Benchmark for LaRu2P2 (I4/mmm)

Bulk modulus
- calculated, DFT (r2SCAN): 126 GPa
- calculated, DFT (PBEsol): 124.8 GPa
- calculated, PET-OMAD-S (machine-learned potential): 109.6 GPa
- lab: 105 GPa (ThCr2Si2-type tetragonal (uncollapsed), single crystal, high-pressure single-crystal x-ray diffraction)

Band gap
- calculated, optB86b-vdW: 0.00 eV
- calculated, HISS: 0.00 eV
- calculated, PW91: 0.00 eV
- calculated, DFT (r2SCAN): 0.00 eV
- calculated, BEEF-vdW: 0.00 eV
- calculated, DFT (LDA): 0.00 eV
- calculated, DFT (PBEsol): 0.00 eV
- calculated, WC: 0.00 eV
- calculated, r2SCAN+rVV10: 0.00 eV
- calculated, DFT (PBE): 0.00 eV
- calculated, hybrid DFT (HSE06): 0.00 eV
- calculated, revTPSS: 0.00 eV
- calculated, LAK: 0.00 eV
- calculated, BLYP: 0.00 eV
- lab: 0 eV (a metal, no gap)

Lattice constant c
- calculated, DFT (r2SCAN): 10.96 Å
- calculated, DFT (PBE): 10.87 Å
- calculated, DFT (PBEsol): 10.58 Å
- lab: 10.66 Å (tetragonal ThCr2Si2-type, single crystal, X-ray diffraction)
- lab: 10.662 Å (ThCr2Si2-type tetragonal, powder X-ray diffraction)

Resistivity at 300 K
- calculated, DFT (r2SCAN): 44 μΩ cm
- calculated, DFT (PBEsol): 36.29 μΩ cm
- lab: 110 μΩ cm (in the basal plane, 300 K, as recorded in the Material Properties Open Database)

Superconducting temperature
- calculated, anisotropic Eliashberg theory in PBEsol: 4.1 K
- calculated, r2SCAN, by Allen and Dynes formula: 3.9 K
- calculated, DFT (r2SCAN): 3.2 K
- calculated, r2SCAN, by McMillan's formula: 3.7 K
- calculated, isotropic Eliashberg theory in PBEsol: 2.9 K
- lab: 4.4 K (single crystal, onset, electrical resistivity)
- lab: 4.1 K (by magnetisation measurements, on single crystals)

Lattice constant a
- calculated, DFT (r2SCAN): 4.025 Å
- calculated, DFT (PBEsol): 4.014 Å
- calculated, DFT (PBE): 4.047 Å
- lab: 4.025 Å (ThCr2Si2-type tetragonal, powder X-ray diffraction)